crystal  space group  case  experiment  functional  atomic volume [Å^3/atom]
Mn3Mo  No. 71  -1.6% biaxial strain in the (001) plane  -  GGA-PBEsol  11.7
BeHgS2  P-4m2  -2.25% uniaxial strain along [001]  -  LDA  18.6
B2 IrAl  No. 221  -  -  PET-OMat-S (machine-learned potential)  13.7
Y3C2  No. 166  -  -  LDA  20.0
Ti3Fe3Ir3InGa2  No. 44  -  -  vdW-DF-C09  13.7
In3AlS6  No. 8  at 6 GPa  -  PET-OMat-S+D3(BJ) (machine-learned potential)  19.9
MgGe2  No. 166  -  -  GGA-PBEsol  20.6
Mg4S2SeTe  Cm  -  -  SG4  25.7
ScTiP2  No. 166  at 20 GPa  -  HSE  14.7
CdSnN2 (cadmium tin nitride)  No. 166  -  -  MACE-MPA-0 (machine-learned potential)  13.1
Zn2RhCu  No. 99  -  -  WC  13.1
WPt2Cu  P4/mmm  +0.75% biaxial strain in the (100) plane  -  PET-OMAD-S (machine-learned potential)  14.3
Zr7Au  No. 123  -  -  r²SCAN  21.9
CaAl2Si2O8 (CAS2)  No. 147  -  CaAl2Si2O8 (P-1): volume = 12.87 Å³/atom (diffraction)  GGA-PBEsol  12.8
OsB (osmium monoboride)  No. 71  -  -  GGA-PBEsol  10.4
InAl4P4Sb  No. 160  +3% uniaxial strain along [11-20]  -  r²SCAN  23.5
MoIr2  No. 63  -  -  r²SCAN  14.5
ScCl3 (scandium chloride)  No. 148  -  volume = 26.11 Å³/atom (293 K, diffraction)  PET-OMAD-S+D3(BJ) (machine-learned potential)  24.0
In2BrCl  No. 6  -  -  rev-vdW-DF2  30.8
TiTaV2Ge2  P4mm  -  -  MS-B86bl  15.0
Hf3Zr5Al4  No. 8  -  -  r²SCAN  20.8
Hf2TiS2Se4  No. 156  -1.5% biaxial strain in the (0001) plane  -  rVV10  23.2
In4As3Bi  No. 215  -  -  mBEEF  30.9
Ta2RuNi  No. 123  -  -  HSE  14.8